{"compound": "cotunnite-type CaH2", "space_group": "Pnma", "system": "neutral Ca vacancy, 24-atom cell, Ca-rich", "method": "PBE", "formation enthalpy [eV]": 3.60}
{"compound": "orthorhombic PtSi", "space_group": "Pnma", "system": "Ga substituting for Pt, 1 in 16", "method": "PBE", "remark": "doubtful", "ΔE_sub [eV]": 2.67}
{"compound": "rhombohedral Cd3ZnS2Se2(11-20) slab", "space_group": "No. 160", "system": "film 4.1 angstroms in thickness", "method": "PBEsol", "electron affinity χ [eV]": 3.78}
{"compound": "α-SnSe", "space_group": "Pnma", "system": "sheet, 4 layers", "method": "r2SCAN+rVV10", "electron affinity χ [eV]": 3.65, "lab value": "SnSe (orthorhombic (GeS-type, Pnma)): electron affinity 4.03 eV ((100) face, photoemission plus optical absorption)"}
{"compound": "rhombohedral ReAg2Cl6", "space_group": "No. 148", "system": "freestanding sheet, number of layers: 2", "method": "rev-vdW-DF2", "electron affinity χ [eV]": 5.68}
{"compound": "trigonal CaZrO3", "space_group": "No. 156", "method": "PBE", "formation enthalpy [eV per atom]": -3.24, "lab value": "CaZrO3 (Pnma): formation enthalpy -1765.2 kJ/mol (298 K)"}
{"compound": "orthorhombic CaCl2", "space_group": "Pnnm", "system": "(001) surface, 10.3 Å film", "method": "r²SCAN", "computed E_g [eV]": 5.73, "lab value": "bulk CaCl2 (Pnnm): band gap 10.5 eV (single crystal, XPS and quantum yield)"}
{"compound": "hexagonal WN", "space_group": "No. 194", "system": "Nb_W (site 2 of 2), 1 of 16 replaced", "method": "optB88-vdW", "density of states within about 0.4 eV of the Fermi energy [states/eV per atom]": 0.343}
{"compound": "Nb2CP", "space_group": "P63/mmc", "method": "PBEsol", "volume [Å^3/atom]": 13.3}
{"compound": "InSb", "system": "(10-10) slab, thickness ~12 Å, P replacing the outermost Sb atoms", "method": "r²SCAN", "VBM depth below vacuum [eV]": 5.11}
{"compound": "BiSeCl", "space_group": "Pnma", "system": "(001) surface, 15.0 Å film", "method": "GLLB-SC", "computed min. direct gap [eV]": 3.107}
{"compound": "CdP2SnS6", "space_group": "R-3", "system": "sheet, 2 layers", "method": "PBE+D2", "VBM depth below vacuum [eV]": 5.62}
{"compound": "orthorhombic BaH2(100) slab", "system": "film 9.9 angstroms in thickness", "method": "vdW-DF-cx", "VBM depth below vacuum [eV]": 4.46}
{"compound": "rhombohedral NbSiC2(11-20) slab", "space_group": "No. 160", "system": "film 6.4 angstroms in thickness", "method": "r2SCAN+rVV10", "remark": "doubtful: the gap is so narrow that the bands may be crossed or inverted", "computed E_g [eV]": 0.14}
{"compound": "CoNiAs2", "space_group": "P-3m1", "system": "(11-20) surface, 7.2 Å film", "method": "PBEsol", "density of states within about 0.2 eV of the Fermi energy [states/eV per atom]": 0.629}
{"compound": "tetragonal Li6O2ClBr", "space_group": "No. 123", "system": "neutral v_Br, 40-atom simulation cell", "method": "r²SCAN", "avg. 1NN radial relaxation around the defect (+ outward, − inward) [angstrom]": -0.036, "largest atomic shift in the host crystal [angstrom]": 0.051}